Within DFT-PBEsol, tetragonal ScTi$_{4}$Tl$_{5}$ in P4/mmm is found to have an a of 3.076 angstrom, a cell length c of 20.77 angstrom, a calculated density of 10.63 g cm⁻³ and a nearest-neighbor distance averaged over all atoms of 2.993 angstrom.
As measured, C24H12 (P21/c) has a = 10.085, b = 4.691 Å (single crystal, 295 K, single-crystal X-ray diffraction, on the paper's own axes). Within HSE06+D3, monoclinic C$_{24}$H$_{12}$ in P2$_{1}$/c (at 6 gigapascals) is found to have an a of 9.378 angstrom, a lattice parameter b of 4.405 angstrom, a cell length c of 14.31 angstrom, a calculated density of 1.790 g cm⁻³, a nearest-neighbor distance averaged over all atoms of 1.187 angstrom and a shortest C–neighbor distance in the first coordination shell of 1.072 angstrom.
cubic Au$_{12}$CuZn$_{3}$ in Im$\bar{3}$m was studied in DFT-r2SCAN, where its a equals 8.093 angstrom, its calculated density equals 16.44 g cm⁻³, its nearest-neighbor distance averaged over all atoms equals 2.855 angstrom, its shortest Cu–neighbor distance in the first coordination shell equals 2.854 angstrom and its maximum first-shell bond length around copper equals 2.854 angstrom.
Within HSE06+D3, monoclinic GaIn$_{2}$Se$_{2}$Te in Cm (uniaxial strain ∥ [100]: -1%) is found to have an a of 20.84 angstrom, a lattice parameter b of 4.056 angstrom, a cell length c of 9.099 angstrom, a calculated density of 5.237 g cm⁻³, a nearest-neighbor distance averaged over all atoms of 2.619 angstrom and a shortest Te–neighbor distance in the first coordination shell of 2.647 angstrom.
Within DFT-r2SCAN, monoclinic IrLa$_{4}$O$_{7}$ in C2/m (at 2 gigapascals) is found to have an a of 13.54 angstrom, a lattice parameter b of 3.937 angstrom, a cell length c of 9.410 angstrom, a calculated density of 7.792 g cm⁻³, a nearest-neighbor distance averaged over all atoms of 2.216 angstrom and a shortest O–neighbor distance in the first coordination shell of 1.968 angstrom.
Gd2B3C2 in Cmmm was studied in DFT-PBEsol, where its a equals 3.383 angstrom, its lattice parameter b equals 13.65 angstrom, its cell length c equals 3.665 angstrom, its calculated density equals 7.280 g cm⁻³, its nearest-neighbor distance averaged over all atoms equals 1.777 angstrom and its shortest C–neighbor distance in the first coordination shell equals 1.440 angstrom.
tetragonal Al$_{5}$CoTi$_{2}$ in P4/mmm was studied in DFT-PBEsol, where its a equals 5.514 angstrom, its cell length c equals 3.824 angstrom, its calculated density equals 4.136 g cm⁻³, its nearest-neighbor distance averaged over all atoms equals 2.668 angstrom, its shortest Al–neighbor distance in the first coordination shell equals 2.616 angstrom and its maximum first-shell bond length around aluminum equals 2.898 angstrom.
Within DFT-PBEsol, orthorhombic Al$_{4}$CuMn$_{3}$ in Pmmm (+1.2% biaxial strain parallel to (001)) is found to have an a of 2.884 angstrom, a lattice parameter b of 4.226 angstrom, a cell length c of 8.311 angstrom, a calculated density of 5.514 g cm⁻³, a nearest-neighbor distance averaged over all atoms of 2.523 angstrom and a shortest Cu–neighbor distance in the first coordination shell of 2.550 angstrom.
Within DFT-r2SCAN, tetragonal BLa$_{2}$Pd$_{4}$Pt$_{2}$ in I4/mmm (+1% biaxial strain parallel to (001)) is found to have an a of 6.129 angstrom, a cell length c of 8.476 angstrom, a calculated density of 11.52 g cm⁻³, a nearest-neighbor distance averaged over all atoms of 2.380 angstrom, a shortest La–neighbor distance in the first coordination shell of 3.033 angstrom and a maximum first-shell bond length around lanthanum of 3.065 angstrom.
tetragonal CaPt$_{4}$Sb$_{4}$Sr in P4mm was studied in DFT-r2SCAN, where its a equals 4.680 angstrom, its cell length c equals 10.53 angstrom, its calculated density equals 10.04 g cm⁻³, its nearest-neighbor distance averaged over all atoms equals 2.798 angstrom, its shortest Sb–neighbor distance in the first coordination shell equals 2.593 angstrom and its maximum first-shell bond length around antimony equals 2.705 angstrom.
tetragonal CrFe$_{4}$Pt$_{18}$V in I4/mmm (-2.4% biaxial strain parallel to (001)) was studied in DFT-PBEsol (remark: not the ground state), where its a equals 5.329 angstrom, its cell length c equals 23.80 angstrom, its calculated density equals 18.86 g cm⁻³, its nearest-neighbor distance averaged over all atoms equals 2.664 angstrom, its shortest Pt–neighbor distance in the first coordination shell equals 2.661 angstrom and its maximum first-shell bond length around platinum equals 2.757 angstrom.
monoclinic Cd$_{2}$Pb$_{4}$SSe$_{4}$Te in C2 (-1.6% biaxial strain parallel to (100)) was studied in DFT-HSE06, where its a equals 7.563 angstrom, its lattice parameter b equals 12.58 angstrom, its cell length c equals 7.334 angstrom, its calculated density equals 7.750 g cm⁻³, its nearest-neighbor distance averaged over all atoms equals 2.875 angstrom and its shortest Se–neighbor distance in the first coordination shell equals 2.749 angstrom.